DFT results

According to GAM, Pd4Pt4WMo (P21/m) (SL with (m, n) = (2, 2)) has a calculated E_gap of 0.00 eV.
According to HSE12, PtNbSi (Pnma) has a calculated E_gap of 0.00 eV.
According to vdW-DF-C09, AgPtIr2W4 (Pmm2) has a calculated E_gap of 0.00 eV.
According to PBEsol+DMFT, MoWCoNi (P4/mmm) (2 + 2 superlattice) has a calculated E_gap of 0.00 eV.
At the HSE12 level, MgSe (P42/mnm) shows a calculated E_gap of 3.94 eV. In experiments on MgSe (zinc blende, F-43m), the band gap is 4.05 eV (300 K).
According to r2SCAN meta-GGA, TiZrBa2O6 (Cmcm) (SL with (m, n) = (2, 2)) (remark: doubtful: two programs disagree under PBEsol) has a calculated E_gap of 2.72 eV. As measured, TiZrBa2O6 (alloy, Pm-3m) has a band gap of 3.3 eV (diffuse reflectance).
At the GGA-PBEsol level, Zr2Hf2C3S (Cmm2) (SL with (m, n) = (2, 2)) shows a calculated E_gap of 0.00 eV.
At the DFT-LDA level, a two-dimensional structure of GeSb2Se4 (2L, θ = 180°, Se atop Ge) shows a calculated E_gap of 0.00 eV.
According to PBEsol+DMFT, GaAlZnCoSc4 (R3m) (SL with (m, n) = (1, 1)) has a calculated E_gap of 0.00 eV.
According to HSE06 hybrid DFT, VGaO4 (P2/c) has a calculated E_gap of 2.90 eV.
According to GGA-PBEsol, Cu2GeSSe2 (Cmc21) (remark: doubtful: the gap is so narrow that the bands may be crossed or inverted) has a calculated E_gap of 0.12 eV.
At the revTPSS level, ZnMgSbN3 (Cm) (SL with (m, n) = (1, 1)) shows a calculated E_gap of 0.86 eV.
According to HSE06 hybrid DFT, LaCaTeSe (P4mm) (SL with (m, n) = (4, 4)) has a calculated E_gap of 0.00 eV.
At the HSE06 hybrid DFT level, Pb2Sn2TeSSe2 (Cm) (1 + 1 superlattice) shows a calculated E_gap of 0.94 eV.
According to DD-r2SCANH, ThSnS3 (P21/m) has a calculated E_gap of 1.72 eV.
At the GGA-PBEsol level, HgCaGe (P63/mmc) shows a calculated E_gap of 0.00 eV.
At the HISS level, Sc3Ru2Co (P4/mmm) shows a calculated E_gap of 0.00 eV.
According to HSE06 hybrid DFT, ZnMg3SeSTe2 (Pm) (SL with (m, n) = (2, 2)) has a calculated E_gap of 2.31 eV.
According to PBEsol+DMFT, FePdNi4 (P-3m1) (1 + 1 superlattice) has a calculated E_gap of 0.00 eV.
According to HSE06 hybrid DFT, WV3Zr2 (R-3m) has a calculated E_gap of 0.00 eV.
At the vdW-DF-C09 level, Pt2MgSi2 (Cmcm) shows a calculated E_gap of 0.00 eV.
At the HSE06 hybrid DFT level, Al2PdNiMg4 (P-6m2) (SL with (m, n) = (1, 1)) shows a calculated E_gap of 0.00 eV.
At the DFT-LDA level, SrNaSb (F-43m) shows a calculated E_gap of 1.41 eV.
According to GGA-PBEsol, LuSe2 (P4/nmm) has a calculated E_gap of 0.00 eV.
At the DFT-LDA level, PtSnZr2 (Amm2) (SL with (m, n) = (1, 1)) shows a calculated E_gap of 0.00 eV.
At the HSE06 hybrid DFT level, Fe3Si (Pm-3n) shows a calculated E_gap of 0.00 eV. As measured, Fe3Si (Fm-3m) has a band gap of 0 eV (metallic, no gap).
According to MS0, IrLaAs (I41md) has a calculated E_gap of 0.00 eV. In experiments on it, the band gap is 0 eV (a metal, no gap).
According to GGA-PBEsol, PdRhAl4 (P4/nmm) (2 + 2 superlattice) has a calculated E_gap of 0.00 eV.
According to GGA-PBEsol, Sc2TeS (R3m) has a calculated E_gap of 0.00 eV.
At the HSE03 level, a two-dimensional structure of InSb2Se (2L, θ = 180°, Sb atop Se) shows a calculated E_gap of 0.00 eV.
At the GGA-PBEsol level, marcasite-type RuN2 shows a calculated E_gap of 0.00 eV.
According to HSE06+D3(BJ), Sn2Zr2S4Se3Te (P3m1) (SL with (m, n) = (2, 2)) has a calculated E_gap of 0.00 eV.